monoclinic C₇H₁₁NO₄ (P2₁, monoclinic), P = 4 GPa; HSE06+D3(BJ); calculated Eg (direct) 6.161 eV; harmonic mean of the directional hole effective masses 2.444 m_e
triclinic C₆Al₂Cl₁₀N₂S₄ (P1̄, triclinic), P = 4.5 GPa; HISS; calculated Eg (direct) 1.804 eV
orthorhombic SrHgF₄ (Cmcm, orthorhombic); HSE06; calculated Eg (direct) 3.369 eV
monoclinic C₂₈H₃₂CdO₉ (C2, monoclinic), P = 3 GPa; HSE06+D3(BJ); calculated Eg (direct) 3.587 eV; harmonic mean of the directional hole effective masses 4.533 m_e
cubic C₆N₄ (Pm3̄m, cubic); HSE06+D3; calculated Eg (direct) 4.686 eV
monoclinic Pb₃Mg₃Se₂Te₄ (Cm, monoclinic); r²SCAN; calculated Eg (direct) 1.732 eV
Sc2Al3BN6 (R3), +3% biaxial strain in the (0001) plane, other dimensions held; HSE06; calculated Eg (direct) 4.514 eV; harmonic mean of the directional hole effective masses 1.291 m_e
α-BaCu₂Se₂; SCAN; calculated Eg (direct) 0.903 eV; vs observed: band gap = 1.63 eV (diffuse reflectance)
monoclinic C₁₆H₆Cl₂N₄ (P2₁/c, monoclinic), P = 3 GPa; HSE06+D3(BJ); calculated Eg (direct) 2.195 eV; harmonic mean of the directional hole effective masses 2.209 m_e
orthorhombic Br (Cmce, orthorhombic), P = 1 GPa; HSE06+D3; calculated Eg (direct) 2.890 eV; harmonic mean of the directional hole effective masses 0.611 m_e
monoclinic ordered In₀.₆Al₀.₄Sb₀.₆As₀.₄ (Cm, monoclinic), P = 1 GPa; PBE0; calculated Eg (direct) 1.494 eV
monoclinic MgSbTe₂I (C2/m, monoclinic); HSE06; calculated Eg (direct) 1.855 eV